Computed values

| Crystal | Symmetry | Case | Functional | Remark | Largest spin moment on one atom [μB] | experimental value |
|---|---|---|---|---|---|---|
| CrOCl (chromium(III) oxychloride) | - | Ni substituting for Cr in a sheet, sublattice concentration 1/8 | r2SCAN | - | 2.360 | - |
| Li₂CuW₂O₈ | P1̄ | - | PBE0 | - | 0.765 | ordered moment 0.65 μB (for Cu, at 1.5 K, by neutron diffraction, on a polycrystal) |
| ramsdellite manganese dioxide (100) surface | - | film thickness 9.0 Å | PBE+U | not the ground state | 3.230 | - |
| Sn₂GeSSe₅ | - | In substituting for Sn (next to 2 S and 4 Se) in a sheet, dopant: In, 16.7% | revPBE+D3(BJ) | - | 0.136 | - |
| CeAgZnAs2 | P3m1 | - | PBE | - | 0.895 | - |
| KCl (potassium chloride) | Immm | O substituting for Cl, -1% biaxial strain in the (110) plane, 1/16 doping | PBEsol | doubtful | 0.940 | - |
| vanadium dioxide(R) | - | (001) face, film thickness 7.0 Å | PBEsol+U | - | 1.327 | - |
| CrSiTe₃ (chromium silicon telluride) | R3̄ | - | LDA | - | 3.031 | ordered moment 2.8 μB (rhombohedral van der Waals layered, single crystal, for Cr, 2 K, isothermal magnetization) |
| GaAl3O6 | R3 | Sn substituting for Al (site 2 of 3), 16.7% Sn | SCAN | - | 0.351 | - |
| L21 TaFe₂Al | - | Co substituting for Fe, sublattice concentration 1/16 | revTPSS | - | 0.604 | - |
| Al (aluminum) | - | thin (0001)-oriented layer, approximately 7 Å thick, with Co on the outermost Al sites | PBE | doubtful | 0.921 | - |
| GeCrTe₃ | R3̄ | two-dimensional (2D) nanosheet, 2L | HSEsol | - | 3.405 | - |